Calculated properties

According to DFT (r2SCAN), VAu3 [Pm-3m, no. 221] (up-up-down-down spin configuration) has an average DOS within approximately ±0.4 eV of the Fermi level of 0.737 states/eV per atom, a max. atomic spin moment ms of 2.587 μ_B and a ΔE vs. the state converged from a ferromagnetic initial guess of 104.8 meV per V atom.
At the rSCAN level, Ta3Mo4 [R3m] (remark: doubtful: it includes the strain energy of another functional's geometry) shows a ΔEf of -0.1 eV/atom.
At the hybrid DFT (HSE06) level, HfPd2O6 [P-31m, no. 162] shows a volume of 11 A^3/atom.
At the hybrid DFT (HSE06) level, Nb6Zn7 [R-3m, no. 166] shows an average DOS within approximately ±0.4 eV of the Fermi level of 0.435 states/eV per atom.
According to DFT (PBEsol), alpha-sodium cobalt oxide has a frequency of the lowest Γ-point optical mode (negative values denote imaginary frequencies) of 197.8 cm⁻¹.
At the DFT (PBEsol) level, In3BP4 [R-3m, no. 166] (pressurized to 6 GPa) shows a volume of 17 A^3/atom.
At the AM05+U level, ZnMoF6 [R-3] shows a net spin moment of 0.2 μ_B/atom.
According to MACE-MPA-0 (machine-learned potential), Pd8CuAg [P4/m, no. 83] has a Voigt–Reuss–Hill shear modulus of 47.52 GPa, an isotropic Young's modulus in the Voigt–Reuss–Hill (VRH) scheme of 127.9 GPa, a C11 of 187.6 GPa, a C12 of 104.7 GPa, a C13 of 121.5 GPa and a C33 of 168.5 GPa.
At the DFT (PBEsol) level, Co3Pt2PdNi2 [Pmmm, no. 47] shows a volume of 12 A^3/atom.
At the GW (G₀W₀@r2SCAN) level, ordered Ga0.5Al0.5As [P3m1, no. 156] (using the InAlAs2 cell parameters) shows a theoretical Eg of 1.1 eV.
According to DFT (PBEsol), Co2PtGaGe [Amm2, no. 38] (pressurized to 6 GPa) has a volume of 14 A^3/atom.
At the revM06 level, Cd2OSe [I-42d, no. 122] (pressurized to 4 GPa) shows a theoretical direct band gap of 2.388 eV.
At the DFT (PBEsol) level, Heusler Co2MnGa [Fm-3m, no. 225] (+1.2% equibiaxial strain in (001)) shows a net spin moment of 1.0 μ_B/atom. In experiments on unstrained Co2MnGa (cubic Heusler, Fm-3m), the saturation moment per atom is 1.01 μB.
According to DFT (PBEsol), HgMg2S2Te [P3m1, no. 156] (+0.5% [0001] uniaxial strain) has a total energy per atom referenced to zero strain of 0.108 meV per atom and an applied uniaxial stress (σ > 0 for tension) of 0.277 GPa.
At the DFT (PBEsol) level, MnIr2Al4 [R-3m] (remark: without LO-TO splitting) shows a highest phonon wavenumber at q = 0 (without LO–TO splitting) of 376 cm⁻¹.
At the hybrid DFT (HSE06) level, ScTl3C3 [P6_3/mmc, no. 194] shows a ΔEf of 1.1 eV/atom.
At the DFT (r2SCAN) level, silver gallium telluride (AgGaTe2) [Amm2, no. 38] (-0.8% [010] uniaxial strain) shows a longest Ga–X distance (X = first-shell neighbor) of 2.881 angstrom and a mean transverse normal strain of 0.305 %.
At the DFT (r2SCAN) level, HfPtGe [Pnma, no. 62] (+1% equibiaxial strain in (010)) shows a theoretical Eg of 0.0 eV.
According to hybrid DFT (HSE06), plutonium monoantimonide (PuSb) [P4/mmm, no. 123] (remark: doubtful: it includes the strain energy of another functional's geometry) has a relative energy vs. the Pm-3m polymorph of -28.65 meV per atom.
According to DFT (PBEsol), Y2Pb [P4/nmm, no. 129] has a theoretical Eg of 0.0 eV.
At the rev-vdW-DF2 level, V2Se5 [P21/m] shows a ΔEf of -0.4 eV/atom.
According to PET-OMAD-S (machine-learned potential), Ba2InTe4 [P2_1/m, no. 11] (+3% equibiaxial strain in (001)) has a total energy per atom referenced to zero strain of 8.576 meV per atom and a direction-averaged in-plane stress σip (positive for tension) of 1.242 GPa.
At the r2SCAN+rVV10 level, SnZrVTe6 [Cm, no. 8] shows an average distance from the Sn site to its 6 nearest neighbors of 2.958 angstrom.
At the DFT (r2SCAN) level, NiCu3Ru5 [Imm2] shows a lattice parameter along the a axis of 3.659 angstrom, a length of lattice vector b of 7.973 angstrom, a c lattice constant of 7.804 angstrom, a crystallographic density Dx of 11.01 g cm⁻³, an avg. NN distance rNN of 2.569 angstrom and a shortest Ru–neighbor distance in the first coordination shell of 2.565 angstrom.
According to HSE06+D3, C28H16N2 [C2/c] (at 6 GPa) has a volume of 8 A^3/atom. Experimentally, C28H16N2 (C2/c) at ambient pressure has a volume of 10.38 Å³/atom (190 K, diffraction).
According to PBE+U, Gd2RuIn [P63cm] has a volume of 24 A^3/atom.
According to MACE-MPA-0 (machine-learned potential), Al4BP5 [I-4m2, no. 119] has a C44 of 60.04 GPa, a Poisson's ratio (Hill) of 0.307, a theoretical Vickers hardness (Hv, empirical model) of 6.561 GPa, an aggregate compressional wave velocity VP of 8.046 km/s, a transverse elastic wave velocity in the polycrystal of 4.250 km/s and a θD from the mean sound velocity of 531.1 K.
According to DFT (PBEsol), IrMn7 [Fm-3m] (+1% uniaxial strain along [001]) has an average DOS within approximately ±0.2 eV of the Fermi level of 1.525 states/eV per atom, a max. atomic spin moment ms of 0.000 μ_B, a total energy per atom referenced to zero strain of 0.910 meV per atom and an applied uniaxial stress (σ > 0 for tension) of 2.873 GPa.
At the B3LYP level, KLaTi2O6 [Amm2, no. 38] (initial space group Cm) shows a theoretical direct band gap of 3.936 eV.
According to MACE-MPA-0 (machine-learned potential), Mo2Co4PtGeSi4 [I4mm, no. 107] has a C44 of 91.39 GPa, a Poisson's ratio (Hill) of 0.379, an aggregate compressional wave velocity VP of 5.999 km/s, a transverse elastic wave velocity in the polycrystal of 2.650 km/s and a θD from the mean sound velocity of 386.8 K.
At the hybrid DFT (HSE06) level, Pb4GaVO8 [Cmmm, no. 65] (pressurized to 2 GPa) shows a lattice parameter along the a axis of 5.410 angstrom, a length of lattice vector b of 12.76 angstrom, a c lattice constant of 5.438 angstrom, a crystallographic density Dx of 9.536 g cm⁻³, an avg. NN distance rNN of 2.088 angstrom and an average distance from the V site to its 6 nearest neighbors of 1.867 angstrom.
At the DFT (PBEsol) level, CrPt6Pb [P4/mmm] shows a volume of 16 A^3/atom.